Q: What does r²SCAN give for ScNi2LiO4 (Cmmm, #65)?
A: The max. atomic moment is 1.57 Bohr magnetons, the saturation magnetization is 0.00 T and the energy gain of the FM state over the most stable alternative spin configuration is -185 meV per magnetic atom.

Q: What does r²SCAN give for Mn2GeO4 (Pnma)?
A: The max. atomic moment is 4.21 Bohr magnetons, the saturation magnetization is 0.00 T and the energy gain of the FM state over the most stable alternative spin configuration is -36.9 meV per magnetic atom.

Task: estimate the r²SCAN result for Fe2WAl (Fm-3m).
Answer: max. atomic moment 1.86 Bohr magnetons, saturation magnetization 0.00 T, absolute spin polarisation at the Fermi level 0.0 % and energy gain of the FM state over the most stable alternative spin configuration -180 meV per magnetic atom

Q: What does r²SCAN+U give for VNbO4 (I4_1md, #109)?
A: The max. atomic moment is 1.52 Bohr magnetons, the saturation magnetization is 0.35 T and the energy gain of the FM state over the most stable alternative spin configuration is 6 meV per magnetic atom.

Task: estimate the r²SCAN result for YbNaSi2O6 (C2/c, #15) (remark: the magnetic order is undecided).
Answer: max. atomic moment 0.94 Bohr magnetons, saturation magnetization 0.00 T and energy gain of the FM state over the most stable alternative spin configuration 0.0 meV per magnetic atom

Task: estimate the r²SCAN result for Be2PtMn (Fm-3m, #225).
Answer: max. atomic moment 3.49 Bohr magnetons, saturation magnetization 0.92 T, absolute spin polarisation at the Fermi level 38 % and energy gain of the FM state over the most stable alternative spin configuration 172 meV per magnetic atom

Task: estimate the r²SCAN+U result for Cs2NiFeO4 (I-4).
Answer: max. atomic moment 3.81 Bohr magnetons and saturation magnetization 0.64 T

Task: estimate the r²SCAN result for GaY (Cmcm, #63).
Answer: max. atomic moment 0.10 Bohr magnetons, saturation magnetization 0.06 T, absolute spin polarisation at the Fermi level 42 % and energy gain of the FM state over the most stable alternative spin configuration 11 meV per magnetic atom

Task: estimate the r²SCAN result for ReCr3O7F (Amm2, #38).
Answer: max. atomic moment 2.30 Bohr magnetons, saturation magnetization 0.00 T and energy gain of the FM state over the most stable alternative spin configuration -14 meV per magnetic atom

In the lab, GaCoMn2 (F-43m) shows a net moment of 0.512 μB/atom (at 2 K, by magnetometry, on a single crystal).
Task: estimate the r²SCAN result for GaCoMn2 (R-3m, #166).
Answer: max. atomic moment 3.46 Bohr magnetons, saturation magnetization 0.00 T, absolute spin polarisation at the Fermi level 0.0 % and energy gain of the FM state over the most stable alternative spin configuration -92 meV per magnetic atom

Q: What does HSE06 give for MnAgF3 (Pm-3m, #221)?
A: The max. atomic moment is 4.22 Bohr magnetons, the saturation magnetization is 0.00 T and the energy gain of the FM state over the most stable alternative spin configuration is -38 meV per magnetic atom.

Q: What does r²SCAN give for AlZrSc2 (I4/mmm, #139)?
A: The max. atomic moment is 0.47 Bohr magnetons, the saturation magnetization is 0.00 T, the absolute spin polarisation at the Fermi level is 0.0 % and the energy gain of the FM state over the most stable alternative spin configuration is -6.4 meV per magnetic atom.